Benchmark for ErCuGe (P63mc)

### Lattice constant c
| source | value | notes |
|---|---|---|
| PBEsol | 7.184 Å | calculated |
| expt. | 7.08 Å | polycrystal, 300 K, powder XRD |